Task: estimate the DFT-PBE result for HfO2 (P42/nmc).
Answer: volume 11 Å³ per atom
In the lab, HfO2 (P21/c) shows a volume of 11.53 Å³/atom (diffraction).

Task: estimate the DFT-PBE result for a film with its surfaces parallel to the (001) planes of ordered NiGe0.5Si0.5 (about 12 Å thick (on the ordered crystal's own axes), with Sn for the outermost Ge).
Answer: density of states within about 0.2 eV of the Fermi level 0.425 states/eV per atom

Task: estimate the WC result for ordered Ga0.75Al0.25N (11-20) (P3m1) (4.8 Å film) (remark: doubtful: it includes the strain energy of another functional's geometry).
Answer: surface energy 2.1 J/m²

Task: estimate the DFT (LDA) result for a neutral Si vacancy in Li2CdSiGe2 (R3m) (24-atom cell, from the pure elements) (remark: doubtful: it includes the strain energy of another functional's geometry).
Answer: defect formation energy 0.8 eV

Task: estimate the PET-MAD-S 1.6 (machine-learned potential) result for MoW2Al (Imm2).
Answer: transverse speed of sound in a polycrystal 2.854 km/s and elastic Debye temperature 379.2 K

Task: estimate the r2SCAN+rVV10 result for ordered NbSnS2.5Se1.5 (Cm).
Answer: computed band gap 0.0 eV

Q: What does DFT-PBEsol give for IrCu5 (100) (C2/m) (12.5 Å film)?
A: The computed band gap is 0.0 eV.

Task: estimate the HSE06@PBE result for α-aluminium oxide (R-3c).
Answer: computed smallest direct gap 7.931 eV
Measurements on it find a band gap of 8.7 eV (α, single crystal).

Q: What does DFT (r2SCAN) give for a neutral Si interstitial in TaSi4C5 (P3m1) (40-atom cell)?
A: The density of states within about 0.4 eV of the Fermi level is 0.159 states/eV per atom.

Task: estimate the MACE-MPA-0 (machine-learned potential) result for a neutral N interstitial (N_i) in gallium(III) nitride (GaN) (36-atom cell, N-rich).
Answer: defect formation energy 3.6 eV

Task: estimate the SevenNet-0 (machine-learned potential) result for ordered Cd0.75Zn0.25Te0.25Se0.75 (R3m).
Answer: shear modulus (Hill average) 13.69 GPa, Young's modulus (Hill average) 37.17 GPa, highest zone-centre vibration of the computed cell 172.2 cm⁻¹, energy of mixing from Cd3ZnSe4 and Cd3ZnTe4 in the P-43m structure 8.006 meV/atom, Poisson's ratio (Hill average) 0.358 and longitudinal speed of sound in a polycrystal 3.400 km/s

Task: estimate the DFT-PBEsol result for CsCl-type cesium hydride (110) (8.2 Å film).
Answer: ionization potential 2.8 eV